Calculated properties

* WMo₃Te₈ in Pm, +1% [010] uniaxial strain: PBE+D3(BJ) longest distance from Mo to its first shell of neighbours 2.880 Å, mean transverse strain -0.312 %
* NbTiN2 in R3m: DFT-PBEsol density of states within about 0.2 eV of the Fermi level 0.550 states/eV per atom, mean Fermi velocity 4.106 10⁵ m/s, Drude plasma energy (mean over directions) 4.872 eV, Drude plasma energy (in the basal plane) 4.941 eV, resistivity times mean free path, ρλ (mean over directions) 9.812 10⁻¹⁶ Ω m², resistivity times mean free path, ρλ (in the basal plane) 9.194 10⁻¹⁶ Ω m² [experimental value: Ti0.5Nb0.5N (alloy, Fm-3m): plasma energy = 8.67 eV (film, ellipsometry)]
* Fe₂Co₄PbSi in R3̄m, -1% isotropic strain within the (0001) plane: DFT-PBEsol net magnetic moment 1.16 μB per atom
* SnGe₅N₈ in Pm: PET-OMat-S (machine-learned potential) (remark: without LO-TO splitting) highest zone-center phonon frequency 894 cm⁻¹